With r²SCAN, we obtain for MnFeSi8 (Cmmm) a V/N of 14.4 A^3/atom.
With optB88-vdW, we obtain for VPd₃ (Pm3̄m) (ε_biax = +1.6% in the (111) plane) (remark: not the ground state) a V/N of 15.0 A^3/atom. Measurements on unstrained VPd3 (I4/mmm) find a volume of 14.34 Å³/atom (diffraction).
With r²SCAN, we obtain for Na7LiO4 (Imm2) a V/N of 15.3 A^3/atom.
With r2SCAN+SOC, we obtain for LiTlGeF₆ (P312) a V/N of 15.4 A^3/atom.